{"formula": "CuGe2P3", "sg": "Cc, #9", "xc": "r2SCAN meta-GGA", "mean atomic volume [Å³ per atom]": 19.1}
{"formula": "K2PtS2", "sg": "Immm, #71", "observed": "volume 23.82 Å³/atom (diffraction)", "xc": "r2SCAN meta-GGA", "mean atomic volume [Å³ per atom]": 24.2}
{"formula": "Cu2HgGeSe2S2", "sg": "Fmm2", "xc": "r2SCAN meta-GGA", "mean atomic volume [Å³ per atom]": 21.5}
{"formula": "ordered Sn0.5Ge0.5F3", "sg": "Fm-3m, #225", "xc": "r2SCAN meta-GGA", "mean atomic volume [Å³ per atom]": 18.4}